HfZrSe4 (space group I-4m2) by PBE (remark: doubtful: it includes the strain energy of another functional's geometry) → formation energy from the elements -1.18 eV atom⁻¹
B2 RuAl (space group Pm-3m), (110) surface, 8.4 Å film by PET-MAD-S 1.6 (machine-learned potential) → surface formation energy 2.44 J m⁻²
Ba$_{4}$Ti$_{2}$PtO$_{10}$ (space group No. 64), substitutional vanadium impurity at the Ti site, 1 in 4 by PBE → ΔE$_{sub}$ 2.14 eV
MnP-type nickel monosilicide, (001)-oriented surface, 11.0 Å film by AM05 → computed energy gap 0.00 eV; vs experiment: bulk NiSi (Pnma): band gap = 0 eV (metallic, no gap)
L12 Fe$_{3}$Ni (space group No. 221) by PBE → atomic volume 11.6 Å³/atom
half-Heusler TiPtGe by optB88-vdW (remark: doubtful: it includes the strain energy of another functional's geometry) → formation energy from the elements -0.85 eV atom⁻¹
TiW3Al2C2 (space group P3m1), (11-20) surface, 4.5 Å film by PET-OMat-S (machine-learned potential) → surface formation energy 2.50 J m⁻²
1T-hafnium disulfide, nanosheet, 3 layers by PBE+D3(BJ) → IP 6.32 eV
SnZn3O4 (space group Cm) by PBEsol → electron effective mass 0.38 m₀
NbMo (space group No. 141), (110)-oriented surface, 4.5 Å film by optB88-vdW (remark: doubtful: it includes the strain energy of another functional's geometry) → surface formation energy 2.67 J m⁻²
CsNiCl3-type cesium cadmium bromide by HSE06 → computed widest band gap in the vicinity of the Fermi level 3.933 eV, computed E$_{gap}$ (HOMO-LUMO) 3.933 eV; vs experiment: optical gap = 4.1 eV (experimental value quoted from earlier work)
HfZrSi$_{2}$O$_{8}$ (space group No. 119), neutral O monovacancy (site 1 of 2), 36-atom cell by LDA → computed widest band gap in the vicinity of the Fermi level 2.595 eV, computed E$_{gap}$ (HOMO-LUMO) 2.595 eV